Simulation summary

* Fe5MnCoNi5 [Cm]: BEEF-vdW calculated band gap 0.00 eV
* RbNaMgO2 [C2/c], (001)-oriented surface, slab thickness = 9.3 Å: DFT-HSE06 calculated band gap 2.88 eV
* Fr3As [P6_3/mmc], (0001)-oriented surface, slab thickness = 22.7 Å: v2-sregTM calculated band gap 0.00 eV
* ordered Sc0.1In0.3Ga0.2Al0.4N [C2]: DFT-r2SCAN calculated band gap 2.06 eV
* rhombohedral chromium(III) chloride, two-dimensional crystal, layer number N = 1: DFT-HSE06 calculated band gap 4.04 eV; vs lab value: CrCl3 (2D monolayer of edge-sharing CrCl6 octahedra, R-3): band gap 2.68 eV (monolayer, film, 4.3 K, scanning tunnelling spectroscopy)
* BaPt2P [Fddd]: DFT-HSE06 calculated band gap 0.00 eV
* Nb2CuCS2 [P3m1], (11-20)-oriented surface, slab thickness = 10.0 Å: HSEsol calculated band gap 0.00 eV
* PdAuAg [C2], (100)-oriented surface, slab thickness = 9.2 Å: BEEF-vdW calculated band gap 0.00 eV
* HfZr5Si3 [Amm2]: DFT-PBEsol calculated band gap 0.00 eV
* HfAgCuIn [F-43m], (110)-oriented surface, slab thickness = 11.5 Å: r2SCAN+SOC calculated band gap 0.00 eV
* Sc5SnTe5 [C2/m], (100)-oriented surface, slab thickness = 18.4 Å: HSE12s calculated band gap 0.00 eV
* TaW4Mo5 [P4/mmm], (101) surface, 12.4 Å film: DFT (LDA) calculated band gap 0.00 eV